Computed values

Crystal, Symmetry, Method, Atomic volume [Å³/atom], observed
Zn2InSbO6, R3, r²SCAN, 11.3, -
Mg3Ga2Se6, "R3, no. 146", r²SCAN, 26.5, -
YZnGe, P63/mmc, r²SCAN, 20.1, -
YMgGa, "P-62m, no. 189", r²SCAN, 22.5, "volume = 22.47 Å³/atom (293 K, diffraction)"
Sr2ScO3, "Immm, no. 71", r²SCAN, 14.7, -
Co4GeB, Pnma, r²SCAN, 10.3, -
downeyite (SeO2), -, r²SCAN+rVV10, 14.5, "volume = 14.65 Å³/atom (173 K, diffraction)"
Cd2AsBr, "I-42d, no. 122", r²SCAN+rVV10, 30.6, -
Nb3Al2C, "P4132, no. 213", r²SCAN, 14.9, -
TlLu4N3, P63/mmc, r²SCAN, 16.2, -
Co3C, Pnma, r²SCAN, 9.0, -
Ga4BiAs3, "P-43m, no. 215", r²SCAN+rVV10, 24.6, -
delafossite PdCrO2, -, r²SCAN, 11.2, -
Y5Tl2Al2, Cmce, r²SCAN, 27.6, -
DyAl3, "Pm-3m, no. 221", r²SCAN, 18.9, -
Ti3NbC4, "Pm-3m, no. 221", r²SCAN, 10.4, -
Y3CrC3, "Cmcm, no. 63", GGA-PBEsol, 15.7, -
TaTc, Pm-3m, r²SCAN, 15.9, volume = 15.96 Å³/atom (diffraction)
Zr3Co, "Cmcm, no. 63", r²SCAN, 19.9, volume = 19.83 Å³/atom (diffraction)
HfSnO4, "Cmmm, no. 65", r²SCAN, 12.3, -
Li4Ta3NbO12, "R3, no. 146", r²SCAN, 10.5, -
zinc-blende ZnTe, -, r²SCAN, 28.6, volume = 28.22 Å³/atom (diffraction)
cubic GaP, -, r²SCAN+rVV10, 20.1, volume = 20.24 Å³/atom (diffraction)
Sc6Fe2Pb, "Immm, no. 71", GGA-PBEsol, 20.0, -
ScAlCO, "R-3m, no. 166", r²SCAN, 11.6, "volume = 11.55 Å³/atom (293 K, diffraction)"
Ni2Pd13, "P-1, no. 2", r²SCAN, 14.5, -
SrS3, "Pc, no. 7", r²SCAN, 25.2, -
AlTiN2, "P4/mmm, no. 123", r²SCAN, 9.0, -
YBiTe3, "R3m, no. 160", r²SCAN+D4, 34.9, -
dolomite-type BaTi(BO3)2, -, r²SCAN, 12.0, volume = 11.92 Å³/atom (diffraction)
Pd7Au3, "C2/m, no. 12", r²SCAN, 15.7, -
CaCu2O2, I41/amd, r²SCAN, 13.1, -